Computed values

Q: What does HSE give for the (11-20) face of HgCdSTe (P3m1, #156) (4.4 Å thick film)?
A: The computed lowest direct bandgap is 2.658 eV.

Experiment gives bulk SiO2 (P42/mnm) an optical gap of 8.75 eV (single crystal, 290 K, optical absorption threshold).
Q: What does GGA-PBEsol give for the (100) face of SiO2 (Pna21, #33) (5.1 Å thick film)?
A: The computed lowest direct bandgap is 5.464 eV.

Q: What does GGA-PBEsol give for Ti2TaNbCo12 (I4/mmm)?
A: The calculated density is 9.956 g cm⁻³, the average nearest-neighbor distance is 2.496 Å, the lattice constant a is 5.030 Å, the lattice parameter c is 14.20 Å, the mean bond length at the Nb site for 12-fold coordination is 2.527 Å and the mean bond length at the Ta site for 12-fold coordination is 2.528 Å.

When LaOI (P4/nmm) is measured, the volume is 26.12 Å³/atom (diffraction).
Task: estimate the r2SCAN+D3(BJ) result for LaOI (P4/nmm, #129).
Answer: mean atomic volume 26.3 Å³ per atom

Task: estimate the GGA-PBEsol result for a neutral vacancy on the silicon sublattice in ordered Sn0.5Si0.5O2 (Cmmm, #65) (calculated in a cell of 24 atoms).
Answer: computed largest gap near E_F 2.196 eV and computed energy separation between the highest filled and lowest empty states 0.000 eV

As measured, Si0.5Ge0.5 (alloy, amorphous) has an optical gap of 1.45 eV (film, hydrogenated a-Si,Ge:H, about 50 at.% Ge, glow discharge, Tauc plot).
Q: What does HSE06@PBE give for wurtzite Si0.5Ge0.5 (P63mc, #186)?
A: The computed band gap E_g is 0.97 eV.

Experiment gives MgRh2O4 (Fd-3m) a volume of 11.08 Å³/atom (diffraction).
Task: estimate the GGA-PBE result for spinel MgRh2O4.
Answer: mean atomic volume 11.4 Å³ per atom

Q: What does RPBE+D3 give for CrB-type BaPb (Cmcm)?
A: The N(E) within ~0.2 eV of E_F is 0.419 states/eV per atom.

Task: estimate the PET-OMAD-S (machine-learned potential) result for a neutral vacancy on the yttrium sublattice in yttrium scandium nitride YSc2N3 (P-3m1, #164) (relative to the pure elements, supercell of 36 atoms).
Answer: formation energy 8.42 eV

Q: What does optB86b-vdW give for the (001) face of rock-salt LuBi (Fm-3m, #225) (15.3 Å thick film)?
A: The N(E) within ~0.2 eV of E_F is 0.151 states/eV per atom.

Q: What does GGA-PBE give for a sheet of WSSe (remark: doubtful)?
A: The E_vac − E_CBM is 3.77 eV.

Task: estimate the GGA-PBE result for the manganese iron nitride MnFe7N2 (P4/mmm, #123).
Answer: N(E) within ~0.4 eV of E_F 1.001 states/eV per atom, spin polarisation near the Fermi level -39.71 % and maximum local spin moment 3.607 μB

Q: What does LDA give for substitutional carbon on the arsenic site (next to 1 B) in AlBAs2 (R3m, #160) (1 of 14 replaced)?
A: The computed largest gap near E_F is 0.450 eV and the computed energy separation between the highest filled and lowest empty states is 0.000 eV.

Task: estimate the GGA-PBEsol result for the (111) face of Ta3Cu intermetallic (Pm-3m, #221) (9.3 Å thick film).
Answer: average nearest-neighbor distance 2.787 Å, geometric slab thickness excluding atomic radii 6.863 Å and minimum interatomic distance 2.770 Å

Task: estimate the HSE06@PBE result for the (100) face of Mg2SnSiN4 (I-4, #82) (11.8 Å thick film).
Answer: computed lowest direct bandgap 0.577 eV

Task: estimate the optB88-vdW result for the (101) face of barium copper arsenide BaCu2As2 (I4/mmm, #139) (7.9 Å thick film).
Answer: N(E) within ~0.2 eV of E_F 0.489 states/eV per atom

Task: estimate the LDA result for a 2D sheet of zirconium tin sulfide ZrSnS4 (P2/m, #10) (2-layer).
Answer: computed band gap E_g 0.00 eV

Task: estimate the revTPSS result for substitutional iodine on the bromine site in silver sodium bromide AgNaBr2 (R-3m, #166) (1 of 14 replaced) (remark: doubtful: it includes the strain energy of another functional's geometry).
Answer: substitutional energy 0.43 eV

Task: estimate the GGA-PBE result for the (100) face of Pt3Au2Cu intermetallic (C2/m, #12) (4.3 Å thick film) (remark: doubtful).
Answer: N(E) within ~0.2 eV of E_F 0.987 states/eV per atom

As measured, MgZnO2 (alloy, P63mc) has a band gap of 4.5 eV (film).
Task: estimate the GGA-PBEsol result for a neutral Zn-on-Mg antisite in MgZnO2 (P-4m2) (32-atom cell).
Answer: computed largest gap near E_F 1.708 eV and computed energy separation between the highest filled and lowest empty states 1.708 eV

Task: estimate the MACE-MPA-0+D3(BJ) (machine-learned potential) result for a neutral vacancy on the selenium sublattice (site 1 of 3) in ordered MoS0.5Se1.5 (P-6m2, #187) (relative to the pure elements, supercell of 36 atoms).
Answer: formation energy 2.75 eV

Q: What does GGA-PBEsol give for a neutral interstitial nitrogen atom in tungsten boride W2B (I4/mcm, #140) (calculated in a cell of 24 atoms)?
A: The N(E) within ~0.4 eV of E_F is 0.514 states/eV per atom.

Task: estimate the GGA-PBE result for substitutional tellurium on the selenium site (site 3 of 4) in niobium molybdenum selenide NbMo3Se8 (Pmm2, #25) (1 of 16 replaced) (remark: doubtful).
Answer: N(E) within ~0.4 eV of E_F 0.281 states/eV per atom

Q: What does LDA give for substitutional indium on the tin site in ζ′-Au5Sn (R32, #155) (1 of 4 replaced)?
A: The lattice constant a is 5.008 Å, the lattice parameter c is 14.43 Å, the doped-site bond distance d_avg, averaged over the 12 nearest neighbours is 2.902 Å and the ΔV/V (per-atom volumes) is -0.414 %.

Q: What does LDA give for a 2D sheet of lead cadmium telluride PbCdTe2 (P63mc, #186) (2-layer) (remark: doubtful)?
A: The workfunction is 3.10 eV.

Q: What does HSE06@PBE give for the (010) surface of Ge2N2O (Cmc21) (5.8 Å film)?
A: The computed band gap E_g is 2.72 eV.

Task: estimate the revPBE result for the (100) surface of Sc4InN5 (C2/m) (13.8 Å film).
Answer: computed band gap E_g 0.00 eV

Task: estimate the GGA-PBEsol result for a neutral vacancy on the nitrogen sublattice (next to 4 Al and 2 Sc) in ordered Sc0.5Al0.5N (P4/mmm, #123) (relative to the pure elements, supercell of 32 atoms).
Answer: formation energy 3.44 eV

Q: What does GGA-PBE give for the (11-20) face of ordered Ga0.5In0.5Sb (P3m1, #156) (9.1 Å thick film)?
A: The average nearest-neighbor distance is 2.724 Å, the geometric slab thickness excluding atomic radii is 7.628 Å and the minimum interatomic distance is 2.655 Å.

Q: What does PBE+D3(BJ) give for a sheet of HfTe2 (P-3m1) (2 layers)?
A: The average nearest-neighbor distance is 2.876 Å, the distance between the outermost atomic planes is 10.22 Å and the mean spacing of neighbouring layers is 6.621 Å.

Q: What does GGA-PBEsol give for Zn substituting for Ga (site 1 of 2) in defect chalcopyrite HgGa2Te4 (I-4) (1 in 10)?
A: The lattice constant a is 6.065 Å, the lattice parameter c is 11.81 Å, the doped-site bond distance d_avg, averaged over the 4 nearest neighbours is 2.616 Å and the ΔV/V (per-atom volumes) is -0.888 %.

Task: estimate the PET-OMAD-S (machine-learned potential) result for the tantalum tungsten sulfide TaWS4 (Pmma, #51) (remark: doubtful: it includes the strain energy of another functional's geometry).
Answer: heat of formation -1.03 eV per atom